Crystal, Space group, System, Functional, Volume [Å³/atom], expt.
Au7Al3, "C2/m, no. 12", -, MACE-MPA-0 (machine-learned potential), 17.2, -
Ti2VNi3, "R-3m, no. 166", uniaxial strain ∥ [1-100]: -1%, MEAM (force field), 13.8, -
RbYbS2, "P63/mmc, no. 194", -, HSE06 hybrid DFT, 26.2, "RbYbS2 (R-3m): volume 26.11 Å³/atom (293 K, diffraction)"
Ti3Ni4Ge4, Immm, -1% biaxial strain in the (001) plane, PET-OMat-S (machine-learned potential), 13.8, -